DFT results

In experiments on PbS0.5Se0.5 (alloy, Fm-3m), the band gap is 0.33 eV (300 K). According to r²SCAN, ordered PbS$_{0.5}$Se$_{0.5}$ (Pmmm) has a theoretical largest eigenvalue gap in the neighborhood of the Fermi level of 0.623 eV and a theoretical E$_{LUMO}$ − E$_{HOMO}$ of 0.623 eV.
According to HISS, ScGa$_2$AlN$_4$ (Amm2) has a theoretical largest eigenvalue gap in the neighborhood of the Fermi level of 4.632 eV and a theoretical E$_{LUMO}$ − E$_{HOMO}$ of 4.632 eV.
According to HSE, O substituting for N (site 2 of 2) in B$_5$N$_4$P (Imm2) (1 in every 20 substituted) has a theoretical largest eigenvalue gap in the neighborhood of the Fermi level of 1.047 eV and a theoretical E$_{LUMO}$ − E$_{HOMO}$ of 0.000 eV.
According to HLE17, Cd$_4$Hg$_2$SeTe$_5$ (P3m1) has a theoretical largest eigenvalue gap in the neighborhood of the Fermi level of 0.549 eV and a theoretical E$_{LUMO}$ − E$_{HOMO}$ of 0.549 eV.
According to HSE, a neutral He interstitial in CsInF$_3$ (R-3) (periodic cell with 30 atoms) has a theoretical largest eigenvalue gap in the neighborhood of the Fermi level of 4.093 eV and a theoretical E$_{LUMO}$ − E$_{HOMO}$ of 4.093 eV.
According to HISS, β-Sr2SiO4 (P21/c) has a theoretical largest eigenvalue gap in the neighborhood of the Fermi level of 7.295 eV and a theoretical E$_{LUMO}$ − E$_{HOMO}$ of 7.295 eV.
At the HSE level, a neutral Ge vacancy (site 5 of 6) in SnGe6STe6 (Cm) (42-atom cell) shows a theoretical largest eigenvalue gap in the neighborhood of the Fermi level of 0.772 eV and a theoretical E$_{LUMO}$ − E$_{HOMO}$ of 0.020 eV.
When undoped Na2In2SiS6 (monoclinic, Cc) is measured, the band gap is 3.27 eV. According to r²SCAN, neutral interstitial S in Na$_2$In$_2$SiS$_6$ (Cc) (periodic cell with 44 atoms) has a theoretical largest eigenvalue gap in the neighborhood of the Fermi level of 2.170 eV and a theoretical E$_{LUMO}$ − E$_{HOMO}$ of 2.170 eV.
At the RS-DDH level, As substituting for N (site 2 of 3) in Ba$_2$VN$_3$ (Cmce) (1 in every 12 substituted) shows a theoretical largest eigenvalue gap in the neighborhood of the Fermi level of 2.189 eV and a theoretical E$_{LUMO}$ − E$_{HOMO}$ of 2.189 eV.
According to GGA-PBEsol, titanite-type CaAlTaO$_5$ has a theoretical largest eigenvalue gap in the neighborhood of the Fermi level of 3.904 eV and a theoretical E$_{LUMO}$ − E$_{HOMO}$ of 3.904 eV.
At the WC level, H substituting for O (5-fold site) in CaGeO3 perovskite (Pnma) (8.33% H) shows a theoretical largest eigenvalue gap in the neighborhood of the Fermi level of 1.927 eV and a theoretical E$_{LUMO}$ − E$_{HOMO}$ of 0.000 eV.
At the SCAN0 level, Cs$_2$Ca$_2$PAs (P4mm) shows a theoretical largest eigenvalue gap in the neighborhood of the Fermi level of 3.194 eV and a theoretical E$_{LUMO}$ − E$_{HOMO}$ of 3.194 eV.
According to HSE, a neutral P vacancy in In3Ga2P2Sb3 (C2) (30-atom cell) has a theoretical largest eigenvalue gap in the neighborhood of the Fermi level of 0.243 eV and a theoretical E$_{LUMO}$ − E$_{HOMO}$ of 0.000 eV.
Experiment gives undoped HfO2 (phase not stated) a band gap of 5.68 eV (approximate value). At the HSE level, Y substituting for Hf in HfO$_2$ (Pca2$_1$) (dopant: Y, 12.5%) shows a theoretical largest eigenvalue gap in the neighborhood of the Fermi level of 4.168 eV, a theoretical E$_{LUMO}$ − E$_{HOMO}$ of 1.631 eV, a net spin magnetic moment per cell of 1 μ_B and a largest on-site spin moment of 0.473 μ_B.
As measured, undoped SiO2 (phase not stated) has a band gap of 8.6 eV. At the HSE level, H substituting for O (site 1 of 3) in SiO$_2$ (Ama2) (1 in every 32 substituted) shows a theoretical largest eigenvalue gap in the neighborhood of the Fermi level of 4.256 eV, a theoretical E$_{LUMO}$ − E$_{HOMO}$ of 2.276 eV, a net spin magnetic moment per cell of 1 μ_B and a largest on-site spin moment of 0.098 μ_B.
At the r²SCAN level, AmI$_2$ (P2$_1$/c) shows a theoretical largest eigenvalue gap in the neighborhood of the Fermi level of 1.255 eV and a theoretical E$_{LUMO}$ − E$_{HOMO}$ of 1.255 eV.